Crystal	Space group	Theory	Remark	Average volume per atom [Å³ per atom]	expt.
ZnSiAsP	I212121	mBEEF	-	20.1	-
TaTiV2Si2	P4mm, #99	r2SCAN meta-GGA	-	14.4	-
InGaPAs	P2221, #17	r2SCAN0	-	23.7	-
MgGaAlO4	Imma, #74	WC	-	10.1	-
double perovskite LiLa2ReO6	-	r2SCAN meta-GGA	-	12.5	-
Al8P5BiAs2	Pm, #6	MACE-MPA-0 (machine-learned potential)	-	22.4	-
Ti3Nb3GeSi2	P-62m, #189	r2SCAN+D3(BJ)	-	15.8	-
TaHf2S4Se2	Cm, #8	optB88-vdW	-	22.1	-
FeIr2Ga4	C2/m, #12	PET-OMat-S (machine-learned potential)	-	15.2	-
Ta2Pt2SiGe	Pm, #6	HSE06 hybrid DFT	-	15.7	-
TaVCo	Ima2	MACE-MPA-0 (machine-learned potential)	-	14.2	-
SrCaPtAl	R3m, #160	r2SCAN meta-GGA	-	31.7	-
SrBe2N2	I4/mcm	r2SCAN+rVV10	-	11.7	volume 11.93 Å³/atom (diffraction)
PdPt5B4	C2, #5	MS-B86bl	-	12.1	-
CoRh4PtNi2	Cm	r2SCAN meta-GGA	-	13.1	-
RhCoCuAl3	Amm2, #38	r2SCAN meta-GGA	-	12.5	-
Cs2TcBr6	Fm-3m	GGA-PBEsol	-	32.0	-
Ra4Mg4SbP3H4	P3m1	GGA-PBEsol	-	22.9	-
CaMo2O6	C2/m	PET-OMat-S (machine-learned potential)	doubtful: it relaxed to a cell whose proportions differ from the given one's by over 8%	17.2	-
Ta2Ni4AlGe5	I4/mmm, #139	BEEF-vdW	-	14.3	-
TaTi6Nb5Al12	I4mm	GGA-PBEsol	-	16.1	-
Hf4GaSnN2	P-6m2, #187	PET-OMAD-S (machine-learned potential)	-	15.7	-
hexagonal U3O8	-	MACE-MPA-0 (machine-learned potential)	-	15.4	U3O8 (C222): volume 15.08 Å³/atom (diffraction)
MgPd8	I4/mmm	r2SCAN+SOC	-	15.0	-